Li2TiGeO5 (P4/nmm) was studied in DFT (PBE), where its E_form equals -2.33 eV per atom. KOH (P21/c) was studied in r2SCANh, where its E_form equals -1.44 eV per atom. In the lab, KOH (P21/m) shows a formation enthalpy of -424.7 kJ/mol (298 K). Within PET-OMat (a learned potential that was trained on PBE), at its own relaxed structure and not DFT's, α-SnS is found to have an E_form of -0.44 eV per atom. When it is measured, the formation enthalpy is -100 kJ/mol (298 K). intermetallic Rh₂TiSn (No. 139) was studied in DFT (PBE), where its E_form equals -0.72 eV per atom. Within DFT (PBEsol), Ba2ZnV2O8 (P21/c) is found to have an E_form of -2.65 eV per atom. FeB-type TiSi (No. 62) was studied in vdW-DF2, where its E_form equals -0.47 eV per atom. In experiments on it, the formation enthalpy is -39.2 kcal/mol (orthorhombic). skutterudite IrSb₃ was studied in revPBE+D3, where its E_form equals -0.30 eV per atom. Measurements on it find a formation enthalpy of -182 kJ/mol (powder, high-temperature direct synthesis calorimetry). Ti₂InC MAX phase was studied in HSE06 hybrid DFT, where its E_form equals -0.79 eV per atom. Pd2TiIn (Fm-3m) was studied in r2SCAN+D3, where its E_form equals -0.63 eV per atom. Within r2SCANh, B2 ScAl (No. 221) is found to have an E_form of -0.48 eV per atom. Sb₂O₃ (No. 227) was studied in DFT (PBE), where its E_form equals -1.28 eV per atom. In experiments on it, the formation enthalpy is -344.3 kcal/mol for Sb4O6 (senarmontite, 298 K). Within r2SCAN+D3, 211 MAX phase Cr₂AlC is found to have an E_form of -0.14 eV per atom. Within optB86b-vdW, B2 RuAl (Pm-3m) is found to have an E_form of -0.63 eV per atom. As measured, it has a formation enthalpy of -120 kJ/mol, or -0.64 eV/atom. full-Heusler Ni2HfSn (Fm-3m) was studied in OFR2, where its E_form equals -0.48 eV per atom. Within AM05, AlB2-type HoB₂ is found to have an E_form of -0.64 eV per atom. 2-MnP₄ was studied in DFT (PBE), where its E_form equals -0.39 eV per atom.